DFT results

BaAs2O6 [Fd-3m, #227] | r²SCAN | V/N: 12 Å³ per atom
TlAuS2 [P2/c, #13] | HSE06 | calculated smallest valence-to-conduction band separation at the same k-point: 1.47 eV
Ac2MgVO6 [Pmna, #53] | PBE+U | calculated density: 8.08 g cm⁻³
Sb2O3 [P3221, #154] | PBE | V/N: 17 Å³ per atom [lab value: Sb2O3 (Fd-3m): volume 17.10 Å³/atom (diffraction)]
LiSrNbO4 [I-4, #82] | PBE | E_form: -2.7 eV/atom
CaY3H5 [P4/nmm] | PBE | magnetization M: 0.0 μB/atom
Ti2Al3C4 [P63/mmc, #194] | PBE | calculated density: 3.81 g cm⁻³ | atomization energy per atom: 6.20 eV/atom | electronic density of states at the Fermi level N(E_F): 0.15 per eV per atom
ordered Cs0.5Rb0.5F [R-3m, #166] | r²SCAN | V/N: 25 Å³ per atom
LiRhAl2 [Fm-3m, #225] | PBE | E_form: -0.7 eV/atom
Ba3Mn4Pd2As6 [I4/mmm, #139] | r²SCAN | magnetization M: 0.0 μB/atom
Al3V(OH)12 [P1, #1] | r2SCAN+rVV10 | calculated density: 2.93 g cm⁻³ | decomposition energy (negative if stable): 31 meV per atom | atomization energy per atom: 4.63 eV/atom
RbCa(OH)3 [P1, #1] | r2SCAN+rVV10 | calculated density: 2.94 g cm⁻³ | atomization energy per atom: 4.13 eV/atom
Ag2CuF6 [P21/c] | r²SCAN | maximum local magnetic moment: 1.02 Bohr magnetons | net magnetization: 0.10 T | absolute value of the spin polarization at E_F: 100 % | energy gain of the FM state over the most stable alternative spin configuration: 5 meV per magnetic atom
CuNiO2 [P3121, #152] | r²SCAN | maximum local magnetic moment: 1.50 Bohr magnetons | net magnetization: 0.31 T
Ca2VO4 [P42/ncm, #138] | r2SCAN+U | V/N: 12 Å³ per atom
Rb2Sn2O3 [R-3m] | G0W0 from r2SCAN | calculated direct–fundamental quasiparticle gap difference (G₀W₀, electron–hole interaction neglected): 0.00 eV
Sr2FeTiO6 [C2/m] | r²SCAN | E_form: -2.8 eV/atom
YMn8Al4 [I-4m2] | r²SCAN | E_form: -0.2 eV/atom
Li3Hg [Fm-3m, #225] | PBE | V/N: 18 Å³ per atom [lab value: volume 17.65 Å³/atom (diffraction)]
NaFe2(PO4)2 [Pmma, #51] | r2SCAN+U | magnetization M: 0.0 μB/atom
Li2LuAlO4 [I-42m] | r²SCAN | V/N: 10 Å³ per atom
emplectite BiCuS2 | r²SCAN | magnetization M: 0.0 μB/atom
MgMn4CoNi4 [R-3m, #166] | r²SCAN | calculated density: 7.19 g cm⁻³ | decomposition energy (negative if stable): -18 meV per atom | atomization energy per atom: 4.06 eV/atom | electronic density of states at the Fermi level N(E_F): 0.14 per eV per atom
Eu3Al2P4 [C2/c, #15], U: 5, valence: 2 | r2SCAN+U, with Eu²⁺ and U = 5 eV | top of the occupied 4f states (r2SCAN+U): -1.0 eV | bottom of the unoccupied 4f states (r2SCAN+U): 9.1 eV